Simulation summary

Q: What does HSEsol give for a (10-10)-oriented Bi2CeLi3 surface in P-3m1, #164 (12.1 Å film)?
A: The electron affinity is 3.73 eV.

Q: What does DFT-PBEsol give for a (0001)-oriented ZnMg4Ca2 surface in R-3m, #166 (22.2 Å film)?
A: The work function is 3.83 eV.

Task: estimate the DFT-PBEsol result for a neutral vacancy on the Al sublattice (site 2 of 3) in AlCu2Ti in P4mm, #99 (48-atom cell).
Answer: density of states within about 0.4 eV of the Fermi level 0.479 states/eV per atom

Q: What does DFT (r2SCAN) give for a neutral Ga-on-Al antisite defect in AlGaMg6 in P4/mmm, #123 (64-atom cell) (remark: doubtful)?
A: The density of states within about 0.4 eV of the Fermi level is 0.349 states/eV per atom.

Task: estimate the DFT (r2SCAN) result for substitutional N on the O site (5-fold site) in NiSr2PoO6 in C2/m, #12 (1 in 18).
Answer: lattice constant a 9.796 Å, lattice constant b 5.642 Å, lattice constant c 5.736 Å, mean distance from the doped site to its nearest neighbour 1.834 Å and change in volume per atom 0.331 %

Q: What does DFT (LDA) give for a neutral Al-on-Cu antisite defect (next to 4 Al, 1 Cu and 3 Ni) in Al2Cu3Ni3 in R3m, #160 (32-atom cell, from the pure elements) (remark: doubtful: it includes the strain energy of another functional's geometry)?
A: The formation energy is -0.45 eV.

Task: estimate the mBEEF result for Pb substituting for Al in Co2Al2Si in P-3m1 (1 in 12) (remark: doubtful: it includes the strain energy of another functional's geometry).
Answer: substitution energy 2.04 eV

Task: estimate the rSCAN result for niobium metal.
Answer: volume 17.9 Å³/atom
In the lab, Nb (Im-3m) shows a volume of 18.07 Å³/atom (diffraction).

Task: estimate the DFT (r2SCAN) result for Hf2ScSi2 in P4/mbm, #127.
Answer: formation energy -0.79 eV/atom

Task: estimate the SCAN+rVV10 result for YFeF6 in C2/m.
Answer: largest spin moment on one atom 4.290 μB

Q: What does rMS-RPBEl give for a neutral vacancy on the Al sublattice (next to 1 As and 3 Sb) in Al3InAsSb3 in Amm2, #38 (32-atom cell, from the pure elements) (remark: doubtful: it includes the strain energy of another functional's geometry)?
A: The formation energy is 2.93 eV.

Q: What does Hartree-Fock give for Se substituting for C in 2H-SiC in P63mc (1 in 36) (remark: doubtful)?
A: The net spin moment of the cell is 2 μB.

Q: What does r²SCAN+D4 give for a (100)-oriented Cs2TeCl4Br2 surface in I4/mmm, #139 (11.3 Å film)?
A: The surface energy is 0.15 J/m2.

Task: estimate the r²SCAN+rVV10 result for Cr substituting for Cu in Cu2O in Pn-3m (1 in 16).
Answer: net spin moment of the cell 5 μB and largest spin moment on one atom 3.961 μB

Q: What does hybrid DFT (HSE06) give for a (110)-oriented Cu2PdSc8 surface in C2/m, #12 (4.5 Å film)?
A: The density of states within about 0.2 eV of the Fermi level is 1.003 states/eV per atom.

Task: estimate the rev-vdW-DF2 result for Bi2LiK2Rb2Cs in R-3m, #166.
Answer: elastic constant C44 2.13 GPa, energy of mixing from Rb3K2LiBi2 and Cs3K2LiBi2 in the R-3m structure -3.470 meV/atom and Poisson's ratio (Hill average) 0.298